GGA-PBE run on YAl₂BN₄ (space group Pm, monoclinic) finished: ρ = 3.531 g/cm³, average nearest-neighbor distance = 1.717 Å, lattice parameter along the a axis = 5.479 Å, lattice parameter b = 3.377 Å, unit cell dimension c = 5.641 Å, angle β between the conventional lattice vectors a and c = 109.1 degrees
PET-OMat-S (machine-learned potential) run on In₂GaAlN₄ (space group Aem2, orthorhombic) finished: energy difference ΔE with respect to the I4̄ ordered configuration = 8.239 meV atom⁻¹
EAM (force field) run on Ag (space group I4/mmm) finished: cell volume per atom = 17.6 Å³/atom; vs measured: Ag (Fm-3m): volume = 17.06 Å³/atom (diffraction)
GGA-PBE run on ordered PbS₀.₅Se₀.₅ (space group Pmm2, orthorhombic) finished: lowest ω_opt(Γ) (< 0 if imaginary) = -40.49 1/cm
revPBE run on Pb₂TiSnO₆ (space group Pmm2, orthorhombic), ε_biax = +1% in the (001) plane, all other strains zero finished: calculated energy gap = 1.80 eV
r2SCAN meta-GGA run on Nb₂CSi (space group Pmmn, orthorhombic), at the lattice parameters of Hf₂CSi finished: average nearest-neighbor distance = 2.300 Å, average Nb-site bond length (2 nearest neighbors) = 2.178 Å
WC run on HfTiO4 (space group R-3m) finished: calculated lowest direct bandgap = 1.806 eV
MACE-MPA-0 (machine-learned potential) run on Mn₂ReCSn (space group P4/mmm, tetragonal), +1% (001) biaxial strain finished: strain-induced change in total energy = 1.884 meV atom⁻¹, average in-plane normal stress (+ tensile, − compressive) = 2.291 GPa
DFT-LDA run on CuO₂ (space group Cmcm, orthorhombic), P = 20 GPa finished: mean density of states in a window of roughly ±0.2 eV centred on EF = 0.737 states/eV per atom
PBE+U run on CsMnW2O8 (space group P-1) finished: max. atomic spin moment ms = 3.830 μB
MACE-MPA-0 (machine-learned potential) run on ThZr₂O₆ (space group C2/m, monoclinic) finished: lowest ω_opt(Γ) (< 0 if imaginary) = 92.85 1/cm
PW91 run on Cs₂PtAuF₆ (space group Fm3̄m, cubic) finished: mean density of states in a window of roughly ±0.2 eV centred on EF = 0.190 states/eV per atom
r²SCAN+rVV10 run on Ge₂Si₅C₅ (space group P3m1, trigonal), P = 2 GPa finished: lattice parameter along the a axis = 2.957 Å, unit cell dimension c = 19.23 Å, ρ = 3.941 g/cm³, average nearest-neighbor distance = 1.904 Å, shortest center-to-vertex distance in the C coordination polyhedron = 1.778 Å, longest C–neighbour distance in the first coordination sphere = 2.066 Å
PBE+D3(BJ) run on NiVS₄ (space group P6̄m2, hexagonal) finished: magnetic moment = 0.07 μB per atom
MACE-MPA-0 (machine-learned potential) run on LiAgClBr (space group P4/mmm, tetragonal) finished: Voigt–Reuss–Hill shear modulus = 10.13 GPa, Hill-averaged Young's modulus = 27.46 GPa, elastic stiffness coefficient c11 = 44.78 GPa, elastic stiffness coefficient c12 = 23.20 GPa, elastic stiffness coefficient c13 = 25.45 GPa, elastic stiffness coefficient c33 = 46.87 GPa
GGA-PBEsol run on MnCo6Pt (space group P4/mmm), +2% uniaxial strain along [110], other dimensions held (remark: doubtful) finished: average nearest-neighbor distance = 2.467 Å, shortest center-to-vertex distance in the Mn coordination polyhedron = 2.457 Å, longest Mn–neighbour distance in the first coordination sphere = 2.545 Å
PET-MAD-S 1.6 (machine-learned potential) run on ordered Si₀.₅Ge₀.₃₇₅Sn₀.₁₂₅ (space group Pm, monoclinic), ε_biax = +1.5% in the (100) plane, all other strains zero finished: strain-induced change in total energy = 5.794 meV atom⁻¹, average in-plane normal stress (+ tensile, − compressive) = 2.600 GPa
r2SCAN meta-GGA run on Nb3Ru2Al7 (space group Fmmm), -1% biaxial strain in the (100) plane finished: lattice parameter along the a axis = 5.507 Å, lattice parameter b = 8.111 Å, unit cell dimension c = 16.37 Å, ρ = 6.084 g/cm³, average nearest-neighbor distance = 2.702 Å, shortest center-to-vertex distance in the Al coordination polyhedron = 2.708 Å
GGA-PBE run on NaTmO₂ (space group I4₁/amd, tetragonal), +1.5% (001) biaxial strain finished: magnetic moment = 0.50 μB per atom
DFT-LDA run on TiWO₅ (space group I4mm, tetragonal), P = 3 GPa (remark: doubtful) finished: average nearest-neighbor distance = 1.830 Å
r2SCAN meta-GGA run on Pd₄AuAgSn₄ (space group Pm, monoclinic), strained +3% in shear between [100] and [010] finished: mean density of states in a window of roughly ±0.2 eV centred on EF = 0.327 states/eV per atom, strain-induced change in total energy = 0.943 meV atom⁻¹, shear stress τ = 0.551 GPa
PBE0 run on GeBi₂SeTe₃ (space group Imm2, orthorhombic) finished: calculated lowest direct bandgap = 0.579 eV
GGA-PBEsol run on ordered ZnS₀.₅Se₀.₅ (space group R3m, rhombohedral), +0.8% axial strain in the [0001] direction finished: cell volume per atom = 20.9 Å³/atom
HSE06@PBE run on GaB3N2P2 (space group Pmm2) finished: calculated energy gap = 1.06 eV